Formula, Symmetry, System, Method, Result, lab value
hexagonal AuEuSi, P-6m2, -, DFT (r2SCAN), theoretical density 9.07 g cm⁻³; formation energy ΔEcp relative to the most competing phases 23 meV/atom; cohesion energy 4.18 eV per atom; N(EF) 1.08 per eV per atom, -
magnesium oxide, -, -, r2SCANh, calculated bandgap 6.64 eV, band gap 7.83 eV (rock salt)
Rb2SnBr5Cl, Cm, -, vdW-DF3-opt2, net magnetization 0.00 μB/atom, -
RbLiZnS2, I-4m2, -, r2SCAN+rVV10, V/N 21.1 A^3/atom, -
SrNiSnH2, P63/mmc, -, DFT (r2SCAN), net magnetization 0.09 μB/atom, -
tetragonal AuRbO, I4/mmm, -, r2SCAN+rVV10, B0 34 GPa, -
LiTcO3, R3c, -, DFT (r2SCAN), net magnetization 0.00 μB/atom, -
trigonal ScRbTe2, P-3m1, -, hybrid DFT (HSE06), calculated bandgap 1.63 eV, -
rhombohedral VNbTh2N6, R3, -, DD-r2SCANH with spin-orbit coupling, "smallest vertical gap relative to the band gap Eg, both from DD-r2SCANH 0.04 eV", -
tetragonal GaMnCr4Si2, I4/mcm, "double counting: fixed, kelvin: 600", PBEsol+DMFT at 600 K with a fixed double counting, "DMFT magnetic-ion character of the band-edge states (lesser of the two edge values, 0 if there is no gap or a broad band defines it) 0.0 %", -
TiCrAs, Pnma, -, DFT (r2SCAN), ΔEf -0.66 eV per atom, -
monoclinic potassium yttrium tungstate, -, -, DFT (r2SCAN), theoretical density 6.56 g cm⁻³; formation energy ΔEcp relative to the most competing phases -44 meV/atom; cohesion energy 6.42 eV per atom, "density 6.53 g/cm³ (monoclinic, directly measured)"
trigonal Sn2GeSbAs, P-3m1, -, DFT (r2SCAN), theoretical density 5.43 g cm⁻³; cohesion energy 3.15 eV per atom; N(EF) 0.05 per eV per atom, -
monoclinic Mg2PN3, Cc, -, DFT (r2SCAN), electronic contribution to the dielectric constant from r2SCAN 4.11, -
monoclinic sodium tetrafluoroborate, Cc, -, DFT (PBE), calculated smallest direct gap 7.19 eV, -
hexagonal nickel oxide, P63/mmc, -, r2SCAN+U, theoretical density 6.74 g cm⁻³; formation energy ΔEcp relative to the most competing phases 41 meV/atom, "NiO (bunsenite, Fm-3m): density 6.85 g/cm³ (from cell volume)"
Rb2CoF4, I4/mmm, -, r2SCAN+rVV10, theoretical density 4.44 g cm⁻³; formation energy ΔEcp relative to the most competing phases -20 meV/atom; cohesion energy 4.20 eV per atom, -
cubic CrMg2O4, Fd-3m, -, DFT (PBE), calculated bandgap 0.90 eV, -
Cr4CoGaGe2, I4/mcm, "double counting: fixed, kelvin: 600", PBEsol+DMFT at 600 K with a fixed double counting, "DMFT magnetic-ion character of the band-edge states (lesser of the two edge values, 0 if there is no gap or a broad band defines it) 0.0 %", -
trigonal BaNa2Se2, P-3m1, -, DFT (r2SCAN), electronic contribution to the dielectric constant from r2SCAN 4.09, -
K2NiF4-type MgK2F4, -, -, DFT (r2SCAN), electronic contribution to the dielectric constant from r2SCAN 1.97, -
coloradoite (mercury telluride), -, -, r2SCAN+rVV10, calculated bandgap 0.00 eV, band gap 0.0 eV (300 K)
Mn2Os, Pnma, -, DFT (r2SCAN), maximum on-site magnetic moment 3.44 μB; μ_0M_s 0.00 T; magnitude of the spin polarization at the Fermi level 0.0 %; energetic preference for ferromagnetism over the lowest-lying alternative ordering -315 meV per magnetic atom, -
NaCo2InSe4, P-3m1, -, r2SCAN+rVV10, calculated smallest direct gap 0.98 eV, -
rhombohedral Mn3Na2F8, R-3m, -, DFT (PBE), theoretical density 3.11 g cm⁻³; formation energy ΔEcp relative to the most competing phases 22 meV/atom; cohesion energy 4.22 eV per atom, -
cubic Ti2AcSrO6, Fm-3m, -, r2SCAN+U, calculated bandgap 0.00 eV, -
NpCoB4, P4/mmm, -, DFT (r2SCAN), ΔEf -0.54 eV per atom, -
monoclinic NbSr2N3, C2/c, -, DFT (r2SCAN), net magnetization 0.00 μB/atom, -
monoclinic VPb2O3F3, Cm, -, DFT (r2SCAN), V/N 13.4 A^3/atom, -
rhombohedral BiTl3Te3, R3c, -, r2SCAN+rVV10, V/N 33.9 A^3/atom, -
cubic BiNa6H2Br, Fm-3m, -, r2SCAN+rVV10, net magnetization 0.00 μB/atom, -
tetragonal Pb4PtNa2, P4/mmm, -, DFT (r2SCAN), net magnetization 0.00 μB/atom, -